Simulation summary

formula; symmetry; system; theory; remark; atomic volume [Å3/atom]; observed
CoPdNi; Imm2; (001) in-plane biaxial strain of +1.6%; DFT (PBEsol); -; 12.1; -
C4H20B4Cl2N2O6; P-1; under 1 GPa; r²SCAN+rVV10; -; 8.5; -
Nb7Ru; I4/mmm; -; GFN1-xTB (tight binding); -; 18.1; -
C16H11N3; P-1; -; rVV10; -; 9.5; volume 9.89 Å³/atom (293 K, diffraction)
ZnGaSiN3; Cc; -; MACE-MPA-0 (machine-learned potential); -; 11.0; -
β-cristobalite SiO2; I-42d; (100) in-plane biaxial strain of +2.4%; hybrid DFT (HSE06); -; 16.4; unstrained SiO2 (P3221): volume 12.56 Å³/atom (diffraction)
tetragonal Mo2B; I4/mcm; (100) in-plane biaxial strain of +1.5%; DFT (PBEsol); -; 12.2; unstrained Mo2B (I4/mcm): volume 12.15 Å³/atom (diffraction)
Cs2InBiI6; Fm-3m; -; DFT (PBEsol); -; 47.4; -
CuMoFe2Pt4; P4/mmm; +0.75% biaxial strain in the (001) plane; EAM (force field); -; 13.6; -
Ti3Co5Al2; P4/mmm; (001) in-plane biaxial strain of +2.4%; PET-OMat-S (machine-learned potential); -; 12.9; -
Pb2ZnSe2Te; I-4m2; -; DFT (PBEsol); -; 33.7; -
MoBr3; Pm-3m; -; DFT-LDA; not the ground state; 31.0; MoBr3 (Pmmn): volume 28.70 Å³/atom (298 K, diffraction)